Simulation summary

At the the RPA on formation and cohesion (on PBEsol's orbitals) level, alpha-zirconium monosilicide (remark: from hcp Zr) shows a formation energy from exact exchange plus RPA correlation (EXX+RPA) of -0.95 eV/atom. Experimentally, ZrSi (Pnma) has a formation enthalpy of -37 kcal/mol (FeB type, 298 K). According to the RPA on formation and cohesion (on PBEsol's orbitals), LaBr₂Cl in #11 has a formation energy from exact exchange plus RPA correlation (EXX+RPA) of -2.36 eV/atom. At the the RPA on formation and cohesion (on PBEsol's orbitals) level, Heusler Cu₂TiIn in #225 (remark: from hcp Ti and fcc In) shows a formation energy from exact exchange plus RPA correlation (EXX+RPA) of -0.18 eV/atom. At the the RPA on formation and cohesion (on PBEsol's orbitals) level, beta-selenium dioxide shows a formation energy from exact exchange plus RPA correlation (EXX+RPA) of -0.72 eV/atom and a cohesive energy in the random-phase approximation of 3.08 eV/atom. Measurements on SeO2 (P42/mbc) find a formation enthalpy of -225.4 kJ/mol, or -0.7787 eV/atom (298 K). According to the RPA on formation and cohesion (on PBEsol's orbitals), Pt2CdBi in P-6m2 has a formation energy from exact exchange plus RPA correlation (EXX+RPA) of -0.26 eV/atom. At the the RPA on formation and cohesion (on PBE's orbitals) level, trigonal iridium ditelluride shows a formation energy from exact exchange plus RPA correlation (EXX+RPA) of -0.28 eV/atom and a cohesive energy in the random-phase approximation of 4.04 eV/atom. At the the RPA on formation and cohesion (on PBEsol's orbitals) level, Li4Ga3H12(BH4) in Cm shows a formation energy from exact exchange plus RPA correlation (EXX+RPA) of -0.15 eV/atom and a cohesive energy in the random-phase approximation of 2.52 eV/atom. According to the RPA on formation and cohesion (on PBEsol's orbitals), MoPt2 in Immm has a formation energy from exact exchange plus RPA correlation (EXX+RPA) of -0.41 eV/atom. According to the RPA on formation and cohesion (on PBEsol's orbitals), Pt₂CuAl in #139 has a formation energy from exact exchange plus RPA correlation (EXX+RPA) of -0.74 eV/atom. At the the RPA on formation and cohesion (on PBE's orbitals) level, KTlO₂ in #166 shows a formation energy from exact exchange plus RPA correlation (EXX+RPA) of -1.19 eV/atom and a cohesive energy in the random-phase approximation of 3.14 eV/atom. At the the RPA on formation and cohesion (on PBE's orbitals) level, CsNbN₂ in #122 shows a formation energy from exact exchange plus RPA correlation (EXX+RPA) of -0.79 eV/atom and a cohesive energy in the random-phase approximation of 5.07 eV/atom. According to the RPA on formation and cohesion (on PBEsol's orbitals), LiCuGe in #63 has a formation energy from exact exchange plus RPA correlation (EXX+RPA) of -0.22 eV/atom and a cohesive energy in the random-phase approximation of 3.00 eV/atom. According to the RPA on formation and cohesion (on PBEsol's orbitals), Y₂AlGe₂ in #127 has a formation energy from exact exchange plus RPA correlation (EXX+RPA) of -0.81 eV/atom and a cohesive energy in the random-phase approximation of 4.53 eV/atom. At the the RPA on formation and cohesion (on PBEsol's orbitals) level, Be₃Ga₂B₂S₉ in #1 shows a formation energy from exact exchange plus RPA correlation (EXX+RPA) of -0.89 eV/atom and a cohesive energy in the random-phase approximation of 4.01 eV/atom. According to the RPA on formation and cohesion (on PBEsol's orbitals), Mg₄CoNi₃Si₄ in #6 (remark: from ferromagnetic hcp Co) has a formation energy from exact exchange plus RPA correlation (EXX+RPA) of -0.39 eV/atom. At the the RPA on formation and cohesion (on PBEsol's orbitals) level, Ti₂SnB in #166 (remark: from hcp Ti and white Sn) shows a formation energy from exact exchange plus RPA correlation (EXX+RPA) of -0.58 eV/atom. At the the RPA on formation and cohesion (on PBEsol's orbitals) level, Zr₂Co₃Si in #194 (remark: from hcp Zr and ferromagnetic hcp Co) shows a formation energy from exact exchange plus RPA correlation (EXX+RPA) of -0.58 eV/atom. According to the RPA on formation and cohesion (on PBE's orbitals), Mg2OsH6 in Fm-3m has a formation energy from exact exchange plus RPA correlation (EXX+RPA) of -0.33 eV/atom and a cohesive energy in the random-phase approximation of 3.11 eV/atom. According to the RPA on formation and cohesion (on PBEsol's orbitals), rhodium silicide (RhSi) in #62 has a formation energy from exact exchange plus RPA correlation (EXX+RPA) of -0.79 eV/atom and a cohesive energy in the random-phase approximation of 5.66 eV/atom. Experimentally, RhSi (P213) has a formation enthalpy of -0.63312 eV/atom. According to the RPA on formation and cohesion (on PBEsol's orbitals), copper hydride (CuH) in #186 has a formation energy from exact exchange plus RPA correlation (EXX+RPA) of 0.14 eV/atom and a cohesive energy in the random-phase approximation of 2.64 eV/atom. When it is measured, the formation enthalpy is 5.1 kcal/mol, or 0.111 eV/atom (298 K). At the the RPA on formation and cohesion (on PBEsol's orbitals) level, L12 MgPt₃ shows a formation energy from exact exchange plus RPA correlation (EXX+RPA) of -0.60 eV/atom. Experimentally, MgPt3 (Pm-3m) has a formation enthalpy of -178 kJ/mol, or -0.461 eV per atom (at 298 K, by solution calorimetry). At the the RPA on formation and cohesion (on PBEsol's orbitals) level, Heusler ScPt₂Al shows a formation energy from exact exchange plus RPA correlation (EXX+RPA) of -1.15 eV/atom. According to the RPA on formation and cohesion (on PBEsol's orbitals), LiZnBN2 in I-4m2 has a formation energy from exact exchange plus RPA correlation (EXX+RPA) of -0.65 eV/atom and a cohesive energy in the random-phase approximation of 4.18 eV/atom. According to the RPA on formation and cohesion (on PBEsol's orbitals), barium germanate (BaGeO₃) in #19 has a formation energy from exact exchange plus RPA correlation (EXX+RPA) of -2.50 eV/atom and a cohesive energy in the random-phase approximation of 5.03 eV/atom. At the the RPA on formation and cohesion (on PBE's orbitals) level, half-Heusler TiPtSn in #216 shows a formation energy from exact exchange plus RPA correlation (EXX+RPA) of -0.90 eV/atom. According to the RPA on formation and cohesion (on PBEsol's orbitals), RbIO3 in R3m has a formation energy from exact exchange plus RPA correlation (EXX+RPA) of -1.00 eV/atom and a cohesive energy in the random-phase approximation of 2.80 eV/atom. At the the RPA on formation and cohesion (on PBEsol's orbitals) level, barium gallate (BaGa₂O₄) in #182 shows a formation energy from exact exchange plus RPA correlation (EXX+RPA) of -2.42 eV/atom and a cohesive energy in the random-phase approximation of 4.80 eV/atom. According to the RPA on formation and cohesion (on PBEsol's orbitals), Sr3TiO5 in P4/mmm (remark: from hcp Ti) has a formation energy from exact exchange plus RPA correlation (EXX+RPA) of -3.20 eV/atom. According to the RPA on formation and cohesion (on PBEsol's orbitals), MgBe2P2 in P-3m1 has a formation energy from exact exchange plus RPA correlation (EXX+RPA) of -0.61 eV/atom and a cohesive energy in the random-phase approximation of 3.51 eV/atom. At the the RPA on formation and cohesion (on PBEsol's orbitals) level, ordered Na₀.₅Li₀.₅BaF₃ in #14 shows a formation energy from exact exchange plus RPA correlation (EXX+RPA) of -3.61 eV/atom and a cohesive energy in the random-phase approximation of 4.56 eV/atom. At the the RPA on formation and cohesion (on PBEsol's orbitals) level, cesium iodate (CsIO₃) in #31 shows a formation energy from exact exchange plus RPA correlation (EXX+RPA) of -1.02 eV/atom and a cohesive energy in the random-phase approximation of 2.80 eV/atom. Experiment gives CsIO3 (phase not stated) a formation enthalpy of -526.3 kJ/mol (298 K). At the the RPA on formation and cohesion (on PBEsol's orbitals) level, Sc2PtSn in P21/m (remark: from white Sn) shows a formation energy from exact exchange plus RPA correlation (EXX+RPA) of -1.03 eV/atom.